crystal  space group  method  shear modulus [GPa]  tensile modulus [GPa]  experiment
BeAlSiO3N  P21/m  PBEsol  83  216  -
B3 ZnO  -  r2SCAN  41  113  ZnO (P63mc): Young's modulus = 123.5 GPa (ceramic, pore-free); ZnO (zincite, P63mc): shear modulus = 46.8 GPa (298 K, isotropic average)
tetragonal Bi$_{6}$LaSr$_{7}$Br$_{2}$  P4/mmm, #123  r2SCAN+rVV10  13  35  -
rhombohedral Ga$_{7}$N$_{6}$  R3m, #160  r2SCAN  101  253  -
trigonal In$_{4}$AsSe  P$\bar{3}$m1, #164  r2SCAN  24  60  -
tetragonal Fe$_{8}$K$_{5}$Te$_{10}$  I4/m, #87  r2SCAN  15  37  -
antifluorite SnMg$_{2}$  Fm$\bar{3}$m, #225  r2SCAN+rVV10  37  88  shear modulus = 34.2 GPa (single crystal, isotropic average of measured single-crystal elastic constants)
monoclinic Sn$_{2}$Cd$_{2}$Sb$_{3}$P  C2, #5  r2SCAN+rVV10  22  58  -
Zr2NbC2N  Immm  PBEsol  189  460  -
YOF  P2/c  r2SCAN  63  161  -
tolovkite (IrSbS)  P2$_{1}$3, #198  r2SCAN+D4  99  246  -
trigonal Cd$_{2}$MgSb$_{2}$  P$\bar{3}$m1, #164  r2SCAN+rVV10  17  46  -
cubic GaIn$_{2}$O$_{4}$  Fd$\bar{3}$m, #227  r2SCAN  50  136  -
triclinic Hf$_{2}$Mg$_{2}$OHF$_{13}$  P1, #1  r2SCAN+rVV10  38  92  -
Zn7(CN2)6(OH)F  Cm  r2SCAN+rVV10  14  39  -
Nb5AlSb2  I4/mcm  r2SCAN+rVV10  97  246  -
monoclinic Nb$_{4}$CaNa$_{3}$O$_{12}$  Pm, #6  r2SCAN+rVV10  96  237  -
orthorhombic CdBaGeS$_{4}$  Fdd2, #43  r2SCAN+rVV10  18  46  -
rhombohedral InZnCu$_{5}$Zr$_{3}$  R3m, #160  r2SCAN  41  111  -
rhombohedral Ti$_{2}$HfMg$_{2}$C$_{2}$O$_{3}$  R$\bar{3}$m, #166  r2SCAN  133  327  -
AgBS2  I-42d  r2SCAN  27  73  -
chalcopyrite GaCuS$_{2}$  I$\bar{4}$2d, #122  r2SCAN  39  103  -
Sc2O2Te  P21/m  r2SCAN  39  104  -
tetragonal Zr$_{4}$Mg$_{4}$Y  I4/mmm, #139  r2SCAN  26  67  -